PBEsol predicts that Rb$_2$SiH$_6$ (#225) (-1% equibiaxial strain in (111)) has an electron effective mass of 0.43 m_e.

GW (G0W0 from HSE06) gives germanium carbide (#194) (-3.6% [0001] uniaxial strain) a calculated band gap of 0.71 eV.

PBEsol predicts that C8O4Te2 (Pnnm) (remark: doubtful: it includes the strain energy of another functional's geometry) has a formation energy of 0.10 eV/atom.

HSE06+D3 predicts that C$_{10}$H$_5$ClS$_3$ (#2) has a calculated band gap of 2.07 eV.

r²SCAN predicts that Sn$_3$TiS$_4$Te$_4$ (#5) has a density of states within about 0.4 eV of the Fermi level of 0.345 states/eV per atom.

HSE06+D3 predicts that CF5NS2 (P-1) (remark: doubtful: two programs disagree under rev-vdW-DF2) has a hole mass (harmonic mean over directions) of 6.456 m_e.

MACE-MPA-0 (machine-learned potential) gives sodium tetrathiotantalate (#121) an elastic constant C44 of 8.89 GPa, a Poisson's ratio (Hill average) of 0.353, a longitudinal speed of sound in a polycrystal of 3.393 km/s, a transverse speed of sound in a polycrystal of 1.617 km/s and an elastic Debye temperature of 176.0 K.

PBEsol predicts that Zn$_8$S$_5$Se$_2$Te (#156) (+1.5% equibiaxial strain in (0001)) has an onset of strong absorption (10 per μm) of 2.929 eV, a reflectance at 589 nm of 24.32 %, a refractive index at 589 nm of 2.937, an extinction coefficient at 589 nm of 0.153, a refractive index at 193 nm of 1.980 and an extinction coefficient at 193 nm of 2.157.

PBEsol+D3 gives Ga3Al2As4Sb (Cm) a calculated smallest direct gap of 0.685 eV.

PBEsol predicts that calcium orthogermanate (#139) (P = 16 GPa) has a volume of 10.7 Å³/atom. In experiments on Ca2GeO4 (Pnma) at ambient pressure, the volume is 14.46 Å³/atom (295 K, diffraction).

rVV10 predicts that Nb$_2$NiSe$_6$ (#12) has a formation energy of -0.63 eV/atom.

r2SCAN-L predicts that silver gallium telluride (#38) (lattice fixed to that of AgAlTe$_2$) has a density of states within about 0.4 eV of the Fermi level of 0.271 states/eV per atom.

mTASK predicts that C$_7$H$_7$Cl$_2$CuN$_7$ (#2) (P = 3 GPa) has a largest spin moment on one atom of 0.606 μB.

r²SCAN predicts that Co$_6$FePd (#65) (remark: without LO-TO splitting) has a highest zone-center phonon of 282 cm-1.

LDA gives Pb$_2$SeBr$_2$ (#166) (-3.6% [1$\bar{1}$00] uniaxial strain) an electron effective mass of 0.26 m_e.

LAK gives Heusler AlCo$_2$Nb (#225) a density of states within about 0.2 eV of the Fermi level of 0.205 states/eV per atom, a mean Fermi velocity of 4.480 10⁵ m/s, a spin polarisation near the Fermi level of 96.27 % and a largest spin moment on one atom of 1.368 μB. In the lab, AlCo2Nb (Fm-3m) shows an ordered moment of 0.67 μB (for Co).

PBEsol predicts that Tl2Ga2Se3S (Fmm2) has a volume of 24.7 Å³/atom.

GFN1-xTB (tight binding) gives AlB$_4$N$_5$ (#82) (-1.5% [001] uniaxial strain) an electron effective mass of 2.04 m_e.

r²SCAN predicts that TaNb$_5$ (#189) has a calculated band gap of 0.00 eV.

r²SCAN gives SrB$_2$PbO$_6$ (#148) (+3% equibiaxial strain in (0001)) a calculated band gap of 2.32 eV.

LAK predicts that NiCo (#166) has a magnetic moment of 1.28 μB/atom. In the lab, NiCo (Fm-3m) shows a saturation moment per atom of 1.2 μB (extrapolated to 0 K and infinite field, magnetic induction).

HSE06 predicts that Ag$_2$Ni$_7$ (#189) (remark: doubtful: the cell isn't fully relaxed) has a formation energy of 0.12 eV/atom.

PBEsol gives NiScSb (#216) (lattice fixed to that of LuNiSb) a largest spin moment on one atom of 0.000 μB, a Poisson's ratio (Hill average) of 0.204, a longitudinal speed of sound in a polycrystal of 5.071 km/s, a transverse speed of sound in a polycrystal of 3.093 km/s and an elastic Debye temperature of 377.1 K.

MACE-MPA-0 (machine-learned potential) predicts that BeRbP (#194) has a shear modulus (Hill average) of 30.63 GPa, a Young's modulus (Hill average) of 74.72 GPa, an elastic constant C11 of 120.7 GPa, an elastic constant C12 of 21.20 GPa, an elastic constant C13 of 9.06 GPa and an elastic constant C33 of 87.40 GPa.

PBEsol predicts that orthorhombic dinickel silicide (-0.75% equibiaxial strain in (100)) has a volume of 10.6 Å³/atom. Measurements on unstrained Ni2Si (Pnma) find a volume of 10.92 Å³/atom (diffraction).

PBEsol gives CrAsSe (#29) (↑↑↓↓) a mean distance to the nearest neighbour of 2.473 Å.

r²SCAN gives GaCu$_2$AuSc$_4$ (#166) an elastic constant C33 of 180.7 GPa, an elastic constant C44 of 40.75 GPa, a Poisson's ratio (Hill average) of 0.304, a longitudinal speed of sound in a polycrystal of 4.896 km/s, a transverse speed of sound in a polycrystal of 2.597 km/s and an elastic Debye temperature of 329.4 K.

r²SCAN gives GeNi6Ga (P4/mmm) a density of 9.285 g/cm³, a mean distance to the nearest neighbour of 2.496 Å, a lattice constant a of 3.536 Å, a lattice constant c of 7.074 Å and a mean distance from the Ge site to its 12 nearest neighbours of 2.497 Å.

PET-OMAD-S (machine-learned potential) gives lanthanum stannate pyrochlore (+3% [110] uniaxial strain) an energy relative to the unstrained cell of 6.338 meV/atom and a uniaxial stress, positive in tension of 4.750 GPa.

r²SCAN gives FeLuSi (#189) (remark: doubtful) a lowest optical phonon at the zone centre (negative if imaginary) of 100.3 cm⁻¹.

PET-OMat-S+D3(BJ) (machine-learned potential) predicts that Zn$_2$PbMgSe$_2$S$_2$ (#8) has a lowest optical phonon at the zone centre (negative if imaginary) of 27.64 cm⁻¹.

RS-DDH predicts that M'-type lutetium tantalate has an extinction coefficient at 589 nm of 0.000.